First-principles data

compound, symmetry, case, functional, remark, result, measured
Ga2NAs, P3m1, -, DFT (PBEsol), -, N(E) within ~0.2 eV of E_F 0.139 states/eV per atom; ħω_p (directional average) 2.633 eV; free-carrier plasma energy in the ab plane 2.917 eV; mean ρ_0 × λ over crystal directions 41.50 10⁻¹⁶ Ω m²; ρ_0λ within the basal plane 33.69 10⁻¹⁶ Ω m², -
HgCd4Se5, "R3m, rhombohedral", -, r2SCAN meta-GGA, -, lowest zone-centre optic mode frequency (negative when imaginary) 19.17 1/cm; average lattice thermal conductivity at room temperature 1.948 W/mK; phonon thermal conductivity κ_ph in the plane normal to c at room temperature 2.259 W/mK; average κ_L at room temperature (isotopically pure) 1.972 W/mK, -
PSeCl, "P3m1, trigonal", -, DFT-LDA, -, lowest zone-centre optic mode frequency (negative when imaginary) 125.8 1/cm, -
V4Rh, C2/m, -, MACE-MPA-0 (machine-learned potential), -, formation energy from the elements -0.21 eV/atom, -
HfMo2C2N, P3m1, -, DFT (PBEsol), -, volume 10.9 Å^3/atom, -
CdZnSeTe, R3m, +1.6% biaxial strain in the (10-10) plane, HSE06 hybrid DFT, -, theoretical smallest direct gap 1.442 eV, -
Mg2GeO4, "Fd-3m, cubic", external pressure of 3 GPa, DFT (PBEsol), -, volume 9.9 Å^3/atom, Mg2GeO4 (Fd-3m) at ambient pressure: volume 10.01 Å³/atom (diffraction)
Li2LaAlO4, I-42m, +2.4% biaxial strain in the (110) plane, r2SCAN meta-GGA, -, lattice constant a 5.205 Å; cell parameter along the c axis 6.819 Å; crystallographic density D_x 4.386 g/cm3; average nearest-neighbor distance 1.909 Å; shortest center-to-vertex distance in the La coordination polyhedron 2.406 Å; d_max from La to its first coordination shell 2.889 Å, -
Ba2Hg3Ga, "Pmm2, orthorhombic", -, BEEF-vdW, -, formation energy from the elements -0.41 eV/atom, -
ScIn4N5, I-4m2, -, r2SCAN meta-GGA, -, conduction-band effective mass 0.11 m₀, -
CaNiCu, "Imma, orthorhombic", -, PET-OMat-S (machine-learned potential), -, formation energy from the elements -0.17 eV/atom, -
Nb2WSi6, "C222, orthorhombic", in the unit cell of V2WSi6, HSE06 hybrid DFT, -, theoretical band gap 0.00 eV, -
Al2C3N6, "R-3c, rhombohedral", -, r2SCAN+SOC, -, directionally averaged hole effective mass (harmonic mean) 1.346 m₀, -
InGa4PAs4, R3m, at 2 GPa, DFT (PBEsol), without LO-TO splitting, highest Γ-point phonon frequency 365 1/cm, -
LiFeF6, "P312, trigonal", in the unit cell of LiRuF6, r2SCAN meta-GGA, -, lowest zone-centre optic mode frequency (negative when imaginary) 112.9 1/cm, -
TiMoRu3Co3, P4mm, -, rVV10, -, N(E) within ~0.2 eV of E_F 1.232 states/eV per atom, -
SrCaMn4Ge4, "Cmmm, orthorhombic", -, DFT (PBEsol), -, theoretical band gap 0.00 eV, -
SiCl4, "C2/c, monoclinic", external pressure of 3 GPa, DFT-LDA, -, theoretical smallest direct gap 5.429 eV, -
CsKGaInCl6, "R3, rhombohedral", -, r2SCAN+D3(BJ), -, directionally averaged hole effective mass (harmonic mean) 0.988 m₀, -
RbKZrF6, "P312, trigonal", -, SCAN, -, conduction-band effective mass 0.76 m₀, -
Gd3YO, "Pm-3m, cubic", external pressure of 0.5 GPa, HSE12s, -, theoretical band gap 0.00 eV, -
Y4ZrTa3As4, "C2/m, monoclinic", -, DFT (PBEsol), -, Debye temperature from elastic constants 320.9 K, -
Cs2HfCl4Br2, "I4/mmm, tetragonal", -, r2SCAN+D3(BJ)-ATM, -, formation energy from the elements -2.30 eV/atom, -
InGaPSb, "P3m1, trigonal", -, DFT (PBEsol), -, lowest zone-centre optic mode frequency (negative when imaginary) 43.00 1/cm, -
Cd4MgS5, R3m, -, DFT (PBEsol), -, formation energy from the elements -0.80 eV/atom, -
SrMg3O4, "Pm-3m, cubic", -, HISS+SOC, -, theoretical band gap 4.84 eV, -
HfSe3, P21/m, -1% biaxial strain in the (001) plane, HSE06+D3(BJ), -, volume 21.7 Å^3/atom, -
Rh2In3, P-3m1, at 16 GPa, DFT (PBEsol), -, volume 17.1 Å^3/atom, -
Mg2AuRh, Fm-3m, -, r2SCAN meta-GGA, -, N(E) within ~0.2 eV of E_F 0.465 states/eV per atom; Fermi velocity averaged over the Fermi surface 6.309 10⁵ m/s; ħω_p (directional average) 6.769 eV; mean ρ_0 × λ over crystal directions 8.342 10⁻¹⁶ Ω m², -
GeSi5, "Imm2, orthorhombic", -, r2SCAN meta-GGA, -, lowest zone-centre optic mode frequency (negative when imaginary) 125.3 1/cm; average lattice thermal conductivity at room temperature 64.50 W/mK; average κ_L at room temperature (isotopically pure) 71.51 W/mK, -
BaGaAlSe4, "P4/nbm, tetragonal", -, HSE06 hybrid DFT, -, theoretical band gap 2.91 eV, -
Ca3AsBrCl2, "P4/mmm, tetragonal", -, rVV10, -, conduction-band effective mass 0.40 m₀, -